Calculated properties

Formula	Symmetry	Case	expt.	Method	Remark	Result
AgAu	#166	-	-	r2SCAN	-	average DOS within approximately ±0.2 eV of the Fermi level 0.263 states/eV per atom; mean magnitude of the group velocity on the Fermi surface 14.14 10⁵ m/s; relative total energy (P21/m phase taken as zero) 15.21 meV/atom
LiZnIn2	R-3m	-	-	PET-MAD-S 1.6 (machine-learned potential)	-	cell volume per atom 20.5 A^3/atom
ordered Sb$_2$S$_{1.5}$SeTe$_{0.5}$	#156	[1$\bar{1}$00] axis strained uniaxially by +1.5%	-	rev-vdW-DF2	-	total energy per atom referenced to zero strain 1.182 meV/atom; uniaxial stress (+ tensile, − compressive) 0.934 GPa
CdCu$_2$HfSe$_4$	#42	-	-	r2SCAN	-	unit-cell parameter a 8.271 Å; unit-cell edge length b 8.279 Å; cell parameter along the c axis 11.38 Å; density 6.256 g/cc; ⟨d$_{NN}$⟩ 2.476 Å
InIr$_2$Ti$_2$	#127	-	-	vdW-DF-cx	doubtful: it includes the strain energy of another functional's geometry	enthalpy of formation -0.67 eV atom⁻¹
Mn3Si	Fm-3m	-	formation enthalpy = -110.5 kJ/mol (cubic, 298 K)	MACE-MPA-0 (machine-learned potential)	-	enthalpy of formation -0.33 eV atom⁻¹
H$_5$RhSr$_2$	#107	-	-	PBEsol	-	Voigt–Reuss–Hill shear modulus 29.08 GPa; E$_{VRH}$ 71.63 GPa; single-crystal elastic constant C11 76.76 GPa; single-crystal elastic constant C12 32.53 GPa; single-crystal elastic constant C13 22.41 GPa
Al$_2$Ir$_2$NiRu$_3$	#123	-	-	HSE06	doubtful: it includes the strain energy of another functional's geometry	enthalpy of formation -0.34 eV atom⁻¹
tetragonal MoO$_4$Sr	-	-	refractive index = 1.94 (scheelite, single crystal)	HSE06+BSE	-	binding energy of the first direct exciton 1.825 eV; lowest optically allowed excitonic transition energy 3.921 eV; BSE refractive index at 589 nm 1.959
Au$_2$BiInSn	#12	-	-	r2SCAN	-	enthalpy of formation -0.10 eV atom⁻¹
ordered HgS$_{0.25}$Se$_{0.25}$Te$_{0.5}$	#82	+2.4% equibiaxial strain in (100)	-	MACE-MPA-0 (machine-learned potential)	-	cell volume per atom 33.4 A^3/atom
NSbSe	#14	under biaxial strain of +2% in the (001) plane, other dimensions fixed	-	rev-vdW-DF2	doubtful	m$_e$* 0.73 mₑ
As$_5$Bi$_2$Ga$_6$In	#44	+2.25% equibiaxial strain in (001)	-	r2SCAN	-	cell volume per atom 26.6 A^3/atom
SSn	#186	-	SSn (Pnma): volume = 24.31 Å³/atom (diffraction)	PBEsol	-	cell volume per atom 29.5 A^3/atom
Hf$_2$PtV	#123	-	-	LDA	-	average DOS within approximately ±0.2 eV of the Fermi level 0.950 states/eV per atom; mean magnitude of the group velocity on the Fermi surface 3.736 10⁵ m/s
ordered Sc$_{4.5}$Al$_{1.5}$N	#164	P = 8 GPa	-	r2SCAN	-	cell volume per atom 17.3 A^3/atom
Al$_4$Pt$_2$V	#166	[1$\bar{1}$00] axis strained uniaxially by +3%	-	HSE06	not the ground state	net magnetization 0.00 μB per atom
AlIr$_6$Mg$_5$	#71	-	-	PBEsol	-	cell volume per atom 14.4 A^3/atom
Br$_6$SbTlZn	#149	-	-	HSE06	-	enthalpy of formation -0.87 eV atom⁻¹
HgIn$_4$Sb$_4$Se	#160	[11$\bar{2}$0] axis strained uniaxially by +0.8%	-	r2SCAN	-	cell volume per atom 34.4 A^3/atom
Cu2ZnSnS4	Pmn21	-	Cu2ZnSnS4 (I-4): formation enthalpy = -468 kJ/mol (at 298 K, by reaction calorimetry from simple sulphides)	r2SCAN	-	enthalpy of formation -0.58 eV atom⁻¹
Si$_2$Ti$_5$Zn	#139	-	-	r2SCAN	-	cell volume per atom 15.2 A^3/atom
Ta2ReS4Se2	P3m1	-	-	LDA	-	net magnetization 0.00 μB per atom
C4H20B4Cl2N2O6	P-1	at 1 GPa	-	HSE06+D3	-	unit-cell parameter a 5.053 Å; unit-cell edge length b 8.525 Å; density 1.518 g/cc; ⟨d$_{NN}$⟩ 1.150 Å; shortest Cl nearest-neighbour distance 2.048 Å; longest Cl bond length in the first coordination shell 2.142 Å